Simulation summary

As measured, InSe (layered, R3m) has an electron affinity of 4.45 eV (few layers). We ran HSE06 on the (001) surface plane of monoclinic indium monoselenide (top layer Se, then In, from the bulk band edges) and found that its CBM depth below vacuum is 4.1 eV.
We ran r²SCAN on the (010) surface of CuSnF6 (P-1) (ending in F over 2 F, from the bulk band edges) and found that its CBM depth below vacuum is 7.3 eV.
We ran r2SCAN+U on the (10-1) surface plane of Fe2B2O5 (iron pyroborate) (P-1, #2) (top layer O, then Fe, B and 2 O, from the bulk band edges) and found that its CBM depth below vacuum is 2.1 eV.
When the (001) surface plane of KErW2O8 (potassium erbium tungstate) (C2/c, #15) (top layer O, then O, O and O, from the bulk band edges) is calculated with HSE06 (remark: 4f levels left out), the CBM depth below vacuum is 3.5 eV.
When the (110) surface plane of In2TeS4 (I4/m, #87) (top layer a half layer of Te, then S, from the bulk band edges) is calculated with HSE06, the CBM depth below vacuum is 3.7 eV.
When the (100) surface plane of Cd2BeO3 (Cmc2_1, #36) (top layer BeO, then O, from the bulk band edges) is calculated with r²SCAN, the CBM depth below vacuum is 5.6 eV.
When the (001) surface plane of AgOCN (silver cyanate) (P2_1/m, #11) (top layer O, then C and N, from the bulk band edges) is calculated with r2SCAN+rVV10, the CBM depth below vacuum is 4.3 eV.
When the (101) surface plane of HoCuS2 (Pnma, #62) (top layer S, then Cu, from the bulk band edges) is calculated with r²SCAN (remark: 4f levels left out), the CBM depth below vacuum is 3.6 eV.
When the (110) surface plane of Ag2TiO3 (silver titanate) (C2/c, #15) (top layer Ag, then O and TiO, from the bulk band edges) is calculated with r²SCAN, the CBM depth below vacuum is 4.0 eV.
When the (001) surface plane of YAg3P2S8 (C2/c, #15) (top layer S, then 2 S, P and S, from the bulk band edges) is calculated with r²SCAN, the CBM depth below vacuum is 4.4 eV.
We ran r²SCAN on the (100) surface plane of cubic perovskite strontium hafnate (top layer SrO, then HfO2, from the bulk band edges) and found that its CBM depth below vacuum is 0.4 eV.
When the (001) surface plane of Hf3SiO8 (I-42m, #121) (top layer 2 O, then HfSi, from the bulk band edges) is calculated with r²SCAN, the CBM depth below vacuum is 2.9 eV.
When the (10-11) surface plane of Sr3CaMnO6 (R-3c, #167) (top layer O, then SrCa, from the bulk band edges) is calculated with HSE06, the CBM depth below vacuum is 0.5 eV.
When the (100) surface plane of Mg7NiO8 (P4/mmm, #123) (top layer Mg4O4, then Mg3NiO4, from the bulk band edges) is calculated with r2SCAN+U, the CBM depth below vacuum is 1.0 eV.
We ran r²SCAN on the (110) surface plane of MgZn3F8 (Cm, #8) (top layer F, then F and Zn, from the bulk band edges) and found that its CBM depth below vacuum is 3.6 eV.
When the (001) surface of stannite Cu2ZnSiTe4 (I-42m) (ending in half a plane of Cu over 2 Te, from the bulk band edges) is calculated with r2SCAN+rVV10, the CBM depth below vacuum is 4.0 eV.
We ran r2SCAN+rVV10 on the (11-20) surface of Ge8Te7Se (R3m) (ending in Ge over Ge2Te4, from the bulk band edges) and found that its CBM depth below vacuum is 4.2 eV.
When the (001) surface plane of C7H14Ag2N4S2 (P-1, #2) (top layer N, then AgC, from the bulk band edges) is calculated with r2SCAN+rVV10, the CBM depth below vacuum is 3.2 eV.
When the (02-21) surface plane of Co3Sb4O6F6 (R3, #146) (top layer a half layer of O2F2, then Sb, from the bulk band edges) is calculated with HSE06, the CBM depth below vacuum is 3.0 eV.
When the (001) surface plane of AgCuIn2Te4 (I-4, #82) (top layer a half layer of Te, then AgIn, from the bulk band edges) is calculated with r2SCAN+rVV10, the CBM depth below vacuum is 4.1 eV.
We ran HSE06 on the (110) surface plane of Rb3YF6 (Fm-3m, #225) (top layer 2 F, then Rb3YF2, from the bulk band edges) and found that its CBM depth below vacuum is 1.0 eV.
When the (001) surface plane of Ca2YW2O8(AsO4) (I4_1/a, #88) (top layer 2 O, then Ca, from the bulk band edges) is calculated with r²SCAN, the CBM depth below vacuum is 3.3 eV.
When the (110) surface plane of Cd2OS (I-42d, #122) (top layer Cd, then OS, from the bulk band edges) is calculated with HSE06, the CBM depth below vacuum is 5.1 eV.
When the (100) surface plane of CaTi5O11 (Pnma, #62) (top layer 2 O, then 2 Ti and 3 O, from the bulk band edges) is calculated with r²SCAN, the CBM depth below vacuum is 3.6 eV.
When the (001) surface plane of SrAl2O4 (strontium aluminate) (C2, #5) (top layer Al, then O, from the bulk band edges) is calculated with r²SCAN, the CBM depth below vacuum is 2.0 eV.
When the (100) surface plane of AlVO4 (aluminium vanadate) (C222_1, #20) (top layer Al, then 2 O, from the bulk band edges) is calculated with r²SCAN, the CBM depth below vacuum is 4.6 eV.
When the (10-14) surface plane of calcite-type vanadium borate (R-3c, #167) (top layer O, then VBO, from the bulk band edges) is calculated with r2SCAN+U, the CBM depth below vacuum is 4.7 eV.
We ran r²SCAN on the (101) surface plane of CuBe2GaSe4 (I-42m, #121) (top layer a half layer of Cu, then Se, from the bulk band edges) and found that its CBM depth below vacuum is 3.3 eV.
When the (01-11) surface plane of K2IrF6 (potassium hexafluoroiridate(IV)) (P-3m1, #164) (top layer 2 F, then F, from the bulk band edges) is calculated with r²SCAN, the CBM depth below vacuum is 5.9 eV.
When the (101) surface plane of Tl5Se2I (I4/mcm, #140) (top layer a half layer of Tl, then Se, from the bulk band edges) is calculated with HSE06, the CBM depth below vacuum is 3.1 eV.
We ran r²SCAN on the (101) surface plane of Bi2Cu2O2TeS (P4mm, #99) (top layer S, then Cu, from the bulk band edges) and found that its CBM depth below vacuum is 4.6 eV.
We ran HSE06 on the (100) surface plane of Ba4O3 (P-43m, #215) (top layer a half layer of O, then 2 Ba, from the bulk band edges) and found that its CBM depth below vacuum is 2.0 eV.